| compound | space group | case | functional | atomic volume [A^3/atom] | expt. |
|---|---|---|---|---|---|
| Al2NP | P3m1, No. 156 | - | WC | 15.2 | - |
| GeSi2N4 | P21/m | - | PET-OMAD-S (machine-learned potential) | 11.1 | - |
| Sr2CaTeO6 | C2/m | - | DFT (PBEsol) | 13.8 | Sr2CaTeO6 (P21/c): volume 13.91 Å³/atom (diffraction) |
| Fe2Co3Ni3 | P4mm, No. 99 | +0.5% uniaxial deformation along [001] | EAM (force field) | 11.2 | - |
| Ti2Fe4SnC | P4/mmm, No. 123 | - | DFT (r2SCAN) | 11.6 | - |
| thulium vanadate (TmVO4) | I41/amd, No. 141 | - | PET-OMat-S (machine-learned potential) | 13.3 | volume 12.66 Å³/atom (diffraction) |
| In2GeSiO7 | Cm, No. 8 | -0.75% uniaxial deformation along [100] | SevenNet-l3i5+D3(BJ) (machine-learned potential) | 12.6 | - |
| KBiZr2Se6 | P4/mmm, No. 123 | - | MACE-MPA-0 (machine-learned potential) | 28.7 | - |
| MgZn2O3 | R3, No. 146 | - | SevenNet-0 (machine-learned potential) | 12.3 | - |
| CaGa4O7 | C2/c | -1% biaxial strain in the (001) plane | DFT (PBE) | 13.9 | unstrained CaGa4O7 (C2/c): volume 13.36 Å³/atom (diffraction) |
| RhCu | P-6m2, No. 187 | - | DFT (PBEsol) | 12.7 | - |
| Pt7Ni | P2/m, No. 10 | -1% isotropic strain within the (001) plane | DFT (PBEsol) | 14.4 | - |
| SnBi2Te4 | I-4m2 | at 2 GPa | DFT (PBE) | 34.2 | - |
| NbV | Cmmm, No. 65 | -2.4% isotropic strain within the (010) plane | MACE-MPA-0 (machine-learned potential) | 15.6 | - |
| TiRu2Al | P4/mmm, No. 123 | - | DFT (PBE) | 14.1 | - |
| FePt3Ni2 | P2/m | +0.8% biaxial strain in the (001) plane | EAM (force field) | 12.8 | - |